Crystal	Symmetry	System	Functional	Mean atomic volume [Å^3/atom]	expt.
6H-SiC	P63mc	started as P63mc (form 1)	DFT (PBEsol)	10	volume 10.36 Å³/atom (6-layer polytype, diffraction)
CrPC	R-3m	at 2 GPa	rev-vdW-DF2	11	-
hexagonal close-packed Rh	-	at 4.5 GPa	MEAM (force field)	14	Rh (Fm-3m) at ambient pressure: volume 13.75 Å³/atom (diffraction)
HfTiNb2N4	P2/m	+0.5% uniaxial strain along [001]	LAK	11	-
Ir2Se3Te	P3m1	-	DFT-LDA	21	-
Ba2HoCoSe5	P-1	-	DFT (PBE)	29	-
Sn2SSe	Pmn21	-	rev-vdW-DF2	26	-
fcc La	-	-	PET-MAD-S 1.6 (machine-learned potential)	36	volume 37.13 Å³/atom (diffraction)
Ba2ScNbO6	P4/mmm	-	r2SCAN meta-GGA	14	-
2H-WSe2	-	+3% biaxial strain in the (0001) plane	PET-OMAD-S+D3(BJ) (machine-learned potential)	20	unstrained WSe2 (P63/mmc): volume 20.15 Å³/atom (diffraction)
WHfS2Te2	P-6m2	-1% biaxial strain in the (0001) plane	rev-vdW-DF2	23	-
Hg2CdTe3	Imm2	-	DFT (PBE)	37	-
In2AlGaP3As	Cm	-	DFT (PBEsol)	23	-
2H-GaSb	-	-	r2SCAN meta-GGA	29	-
kalsilite (KAlSiO4)	P63	+1% biaxial strain in the (0001) plane	PET-OMat-S (machine-learned potential)	15	unstrained KAlSiO4 (P63): volume 14.35 Å³/atom (diffraction)
NaAgSc2Te4	P4/mmm	-	DFT (PBEsol)	26	-
wurtzite AlSb	-	+0.75% biaxial strain in the (0001) plane	MACE-MPA-0+D3(BJ) (machine-learned potential)	29	unstrained AlSb (F-43m): volume 28.86 Å³/atom (diffraction)
CuAu-I ordered InGaAs2	-	-	r2SCAN meta-GGA	26	-
Pb3Sn2O7	I4/mmm	at 5 GPa	optB88-vdW	15	-
GaB3P4	P-43m	-	GFN1-xTB (tight binding)	15	-
LaYO3	P3m1	-	DFT (PBEsol)	15	-
Ti2CN	Pmmm	P4/mmm order	DFT (PBEsol)	10	-
SnSb	Pmna	-3% biaxial strain in the (001) plane	DFT (PBEsol)	27	unstrained SnSb (Fm-3m): volume 28.79 Å³/atom (diffraction)
CePbAl2O6	R32	-	DFT (PBE)	11	-